Calculated properties

Ti3C2N in I4/mmm, No. 139 by SCAN (remark: doubtful: it includes the strain energy of another functional's geometry) → formation enthalpy -1.39 eV per atom
Cd5Se3Te2 in R3m by MACE-MPA-0 (machine-learned potential) → formation enthalpy -0.56 eV per atom
AlRh in I41/amd by PET-OMAD-S (machine-learned potential) → formation enthalpy -0.74 eV per atom [expt.: AlRh (Pm-3m): formation enthalpy -212.7 kJ/mol (powder, direct synthesis calorimetry)]
BaRhAl2 in R-3m, No. 166 by r²SCAN-L → formation enthalpy -0.60 eV per atom
BaScMg in Imma, No. 74 by DFT-PBEsol → formation enthalpy 0.14 eV per atom
Hf2N2O in C2/m, No. 12 by SevenNet-l3i5 (machine-learned potential) → formation enthalpy -2.22 eV per atom
InGa5P5Sb in P3m1, No. 156 by hybrid DFT (HSE06) → formation enthalpy -0.37 eV per atom
Ca2MgTe3 in P-3m1, No. 164 by SCAN+rVV10 → formation enthalpy -1.52 eV per atom